First-principles data

Si3Ge7 (space group R3m) (-2% biaxial strain in the (0001) plane) was studied in HSE06, where its computed smallest direct gap equals 1.380 eV, its strain energy per atom equals 11.40 meV per atom and its mean in-plane stress σ_∥ (positive = tensile) equals -4.289 GPa. ordered LiIn0.5Al0.5Se0.5S1.5 (space group P1, no. 1) (-0.8% biaxial strain in the (001) plane) was studied in HSE06, where its computed smallest direct gap equals 3.775 eV, its strain energy per atom equals 0.387 meV per atom and its mean in-plane stress σ_∥ (positive = tensile) equals -0.355 GPa. Within B3LYP, ordered Hg0.8Zn0.2Se0.2Te0.8 (space group R3m, no. 160) is found to have a computed smallest direct gap of 0.188 eV. In2CdTe4 (space group I4/m, no. 87) was studied in WC, where its computed smallest direct gap equals 0.580 eV. Measurements on In2CdTe4 (I-4) find a smallest direct gap of 1.25 eV (293 K, unpolarized, optical absorption). Within PBEsol, SrSe (space group R3m, no. 160) is found to have a computed smallest direct gap of 2.505 eV. Experimentally, SrSe (NaCl structure, Fm-3m) has a smallest direct gap of 4.47 eV (2 K, at X). Within rVV10, InAlTe3 (space group P21/m) (+1.2% shear strain between [010] and [001]) is found to have a computed smallest direct gap of 0.423 eV. 3R-MoS2 (space group R3m, no. 160) (+2.4% shear strain between [1-100] and [0001]) was studied in GFN1-xTB (tight binding) (remark: doubtful: it relaxed to a cell whose proportions differ from the given one's by over 8%), where its computed smallest direct gap equals 1.377 eV. Within r2SCAN+D3(BJ), Ga6P2As3Sb (space group P3m1, no. 156) (remark: doubtful: the gap is so narrow that the bands may be crossed or inverted) is found to have a computed smallest direct gap of 0.026 eV. Within HSE06, CdSe (space group R3m, no. 160) (on the lattice of CdS) is found to have a computed smallest direct gap of 1.887 eV. Experimentally, unstrained CdSe (P63mc) has a band gap of 1.8 eV (0 K). Within HSE06, In3PAsSb (space group Cm, no. 8) is found to have a computed smallest direct gap of 0.388 eV. Within WC, CoAuO2 (space group R-3m, no. 166) (remark: doubtful: the gap is so narrow that the bands may be crossed or inverted) is found to have a computed smallest direct gap of 0.622 eV. Within DD-RSH-CAM, Hf2TiSnC4 (space group P3m1) is found to have a computed smallest direct gap of 1.842 eV. Within r2SCAN, ordered CdS0.6Se0.4 (space group I-4m2, no. 119) is found to have a computed smallest direct gap of 1.255 eV. Within HSE06, AlBP2 (space group P-4m2, no. 115) (+1% biaxial strain in the (001) plane) is found to have a computed smallest direct gap of 1.565 eV. Within HSE06, chalcopyrite SnZnP2 (space group I-42d, no. 122) is found to have a computed smallest direct gap of 1.745 eV. In experiments on it, the band gap is 1.66 eV (298 K, direct). Within PBEsol, CdCu2SiS2Te2 (space group C2, no. 5) is found to have a computed smallest direct gap of 0.600 eV. Within DD-r2SCANH, Sr2Ca2SbBiO (space group I4mm, no. 107) (+1% uniaxial strain along [001]) is found to have a computed smallest direct gap of 1.880 eV. Within HSE06, ordered MgS0.2Te0.8 (space group I-4m2, no. 119) is found to have a computed smallest direct gap of 3.032 eV. IO2F (space group Cc, no. 9) (+3% biaxial strain in the (010) plane, other dimensions held) was studied in GW (G0W0@r2SCAN), where its computed smallest direct gap equals 4.058 eV. Within HSE06, t-HfO2 (+1% uniaxial strain along [110]) is found to have a computed smallest direct gap of 6.344 eV. Experimentally, unstrained HfO2 (monoclinic, P21/c) has a smallest direct gap of 5.61 eV (powder, 300 K, diffuse reflectance). ordered In0.75Al0.25P0.75Sb0.25 (space group Pmm2, no. 25) (+3% biaxial strain in the (100) plane) was studied in r2SCAN50, where its computed smallest direct gap equals 2.963 eV, its strain energy per atom equals 21.43 meV per atom and its mean in-plane stress σ_∥ (positive = tensile) equals 4.342 GPa. Within DD-r2SCANH, AlWO4 (space group C2/m, no. 12) (+1% biaxial strain in the (010) plane, other dimensions held) is found to have a computed smallest direct gap of 2.891 eV. HfRb2FBr5 (space group I4mm, no. 107) was studied in HSE06, where its computed smallest direct gap equals 4.331 eV. Within r2SCAN0, Al3NPAs (space group P3m1, no. 156) (at 8 GPa) is found to have a computed smallest direct gap of 1.228 eV. Within PBEsol, Sc2O2ClI (space group P4mm) is found to have a computed smallest direct gap of 2.580 eV. Within PBEsol, ZnTe (space group F-43m, no. 216) (+2.4% uniaxial strain along [001], other dimensions held) is found to have a computed smallest direct gap of 1.113 eV. Experimentally, unstrained ZnTe (F-43m) has a band gap of 2.3 eV (bulk). Within DD-RSH-CAM, Bi2Na2O2SSe (space group P4mm, no. 99) (+1.5% uniaxial strain along [001], other dimensions held) is found to have a computed smallest direct gap of 2.343 eV. Within HSE06, InAuS2 (space group R-3m, no. 166) (+2% uniaxial strain along [0001], other dimensions held) is found to have a computed smallest direct gap of 1.798 eV. InAlBP3 (space group Cm) (+2.4% uniaxial strain along [010]) was studied in WC, where its computed smallest direct gap equals 0.652 eV. Within HSE06, Mg6Se4TeS (space group Cm) is found to have a computed smallest direct gap of 2.778 eV and a reciprocal of the direction-averaged inverse hole effective mass of 0.566 m0. Within GLLB-SC, CdPb3Se4 (space group C2/m, no. 12) (-0.75% biaxial strain in the (010) plane) is found to have a computed smallest direct gap of 1.593 eV. Ga2AlNa3O6 (space group C2/m, no. 12) was studied in HSE06, where its computed smallest direct gap equals 5.753 eV.